DFT results

Li2CrF6 (space group P42/mnm, no. 136), +1% [001] uniaxial strain | PBEsol | volume per atom 10 Å3/atom [experiment: unstrained Li2CrF6 (P21/c): volume = 10.38 Å³/atom (diffraction)]
MgMn6Sn6 (space group P6/mmm, no. 191) | PBE | largest atomic spin magnetic moment 2.420 μ_B [experiment: ordered moment = 2.32 μB (powder, for Mn, 2 K, neutron diffraction)]
rutile MoO2 (space group P42/mnm, no. 136), input space group Pnnm, external pressure 5 GPa | PBE | N(E) within ~0.2 eV of E_F 0.322 states/eV per atom | DOS spin polarization near E_F 58.60 % | largest atomic spin magnetic moment 1.121 μ_B | ΔH relative to the rutile-type structure 0.000 meV per atom
Zr6TiGeO16 (space group C2, no. 5), -3.6% isotropic strain within the (001) plane | rigid-ion Morse (force field) (remark: doubtful: the cell isn't fully relaxed) | volume per atom 11 Å3/atom
Sn3Si3C4Ge2 (space group P3m1, no. 156), at 10 GPa | LDA (remark: doubtful) | N(E) within ~0.4 eV of E_F 0.146 states/eV per atom
ordered Sn0.5Si0.5O2 (space group P21/c, no. 14), +2% [100] uniaxial strain | PET-OMAD-S (machine-learned potential) | volume per atom 10 Å3/atom
LiCaP (space group P-62m, no. 189), +1% isotropic strain within the (0001) plane | PBEsol | reciprocal of the direction-averaged inverse hole effective mass 0.315 m0 | strain energy per atom 1.092 meV per atom | mean biaxial stress (tension positive) 1.046 GPa
BaPbSn2O6 (space group Amm2, no. 38), ε_biax = +1% in the (001) plane, all other strains zero | PBE+D3(BJ) | calculated band-gap energy 0.9 eV